Calculated properties

When the barium silver arsenide BaAgAs (space group #194) is calculated with hybrid DFT (HSE06), the calculated bandgap energy is 0.59 eV. We ran DFT (PBE) on a sheet of vanadium tin sulfide VSn3S8 (+0.75% biaxial strain in its plane) (remark: doubtful: the cells may be in different spin or electronic states, so their differences needn't come from the stated change) and found that its DOS within ~0.2 eV of E_F is 0.318 states/eV per atom, its spin polarisation of the electronic states near the Fermi level is 97.25 % and its maximum local spin moment is 0.869 μB. We ran DFT (PBEsol) on the Ta-Ru-Co-Al compound TaRuCoAl (space group #99) (at 6 GPa) and found that its lowest optical-branch frequency at the BZ center (negative for an imaginary mode) is 150.0 cm^-1. When MgP2Mo2O10 (space group #1) is calculated with DFT (PBE), the cell length a is 5.341 Å, the b is 5.530 Å, the lattice parameter c is 7.311 Å, the crystal density is 3.819 g cm⁻³ and the avg. NN distance r_NN is 1.665 Å. When Na3SbSeS3 (space group #160) is calculated with DFT (LDA), the calculated bandgap energy is 1.57 eV. We ran DFT (PBEsol) on the potassium tin oxide K4SnO4 (space group #2) (-0.5% biaxial strain in the (001) plane) and found that its cell length a is 6.455 Å, its b is 6.457 Å, its lattice parameter c is 9.800 Å, its crystal density is 3.155 g cm⁻³, its avg. NN distance r_NN is 2.281 Å and its minimum distance from Sn to its nearest neighbors is 1.970 Å. In experiments on unstrained K4SnO4 (P-1), the density is 3.12 g/cm³. We ran PET-OMat-S (machine-learned potential) on the zinc indium sulfide ZnIn2S4 (space group #5) and found that its volume is 25.0 A^3/atom. In experiments on ZnIn2S4 (R3m), the volume is 22.90 Å³/atom (diffraction). When a sheet of Y2C2IBr is calculated with DFT (PBE), the cell length a is 3.845 Å, the b is 7.167 Å, the avg. NN distance r_NN is 2.219 Å, the vertical distance between the top and bottom atoms is 6.807 Å, the minimum distance from Br to its nearest neighbors is 2.900 Å and the largest Br–ligand distance in the first coordination shell is 3.091 Å. When the lead strontium niobium oxide PbSrNb2O6 (space group #123) (+2.4% biaxial strain in the (001) plane) is calculated with DFT (PBE), the DOS within ~0.2 eV of E_F is 0.334 states/eV per atom, the E_strain is 15.17 meV atom⁻¹ and the mean in-plane normal stress in the tension-positive convention is 7.436 GPa. When the bismuth platinum tin oxide Bi2PtSnO6 (space group #148) is calculated with DFT (PBE), the calculated bandgap energy is 0.00 eV. When NbSi4CGe4 (space group #160) is calculated with DFT (PBEsol), the calculated bandgap energy is 0.00 eV. When the tantalum niobium tungsten selenide TaNbW2Se8 (space group #187) (-0.5% uniaxial strain along [11-20]) is calculated with PBE+D3(BJ), the volume is 20.5 A^3/atom. We ran PET-OMAD-S (machine-learned potential) on the gallium indium antimonide GaInSb2 (space group #156) and found that its lowest optical-branch frequency at the BZ center (negative for an imaginary mode) is 33.92 cm^-1. We ran DFT (PBEsol) on InB2N2Sb (space group #8) (at 9 GPa) and found that its largest Sb–ligand distance in the first coordination shell is 2.243 Å and its volumetric change is -17.22 %. When the indium gallium aluminum nitride InGa3Al2N6 (space group #115) (+3% biaxial strain in the (001) plane) is calculated with DFT (PBE), the out-of-plane strain ε_⊥ for the (001) orientation is -3.467 %. We ran DFT (PBEsol) on the Mn-Fe-Ni compound MnFe3Ni12 (space group #123) and found that its E_f is -0.09 eV/atom. We ran r2SCAN+rVV10 on B2NP (space group P-3m1) (at 2 GPa) and found that its volume is 10.3 A^3/atom. When SrCaRu2O6 (space group Imm2) is calculated with r2SCAN+rVV10 (remark: doubtful: it includes the strain energy of another functional's geometry), the E_f is -2.12 eV/atom. When ReSSe (space group #186) (at 3 GPa) is calculated with PBE+D3(BJ), the volume is 17.0 A^3/atom. We ran DFT (PBE) on the vanadium manganese carbide V3Mn20C6 (space group #225) and found that its maximum local spin moment is 1.050 μB. We ran GFN1-xTB (tight binding) on W2Mo2Se7Te (space group #156) (-4.5% biaxial strain in the (0001) plane) (remark: doubtful: the gap is so narrow that the bands may be crossed or inverted) and found that its calculated smallest valence-to-conduction band gap at the same k-point is 0.795 eV. When the cadmium mercury zinc telluride CdHgZnTe3 (space group #44) is calculated with AM05, the calculated smallest valence-to-conduction band gap at the same k-point is 0.454 eV. When GeSiO4 (space group #65) (+1.5% biaxial strain in the (001) plane) is calculated with DFT (PBEsol) (remark: without LO-TO splitting), the highest phonon wavenumber at q = 0 (without LO–TO splitting) is 843 cm^-1. When the iridium copper fluoride IrCuF8 (space group #44) (-2.25% uniaxial strain along [100]) is calculated with DFT (PBEsol), the net magnetization is 0.20 Bohr magnetons per atom.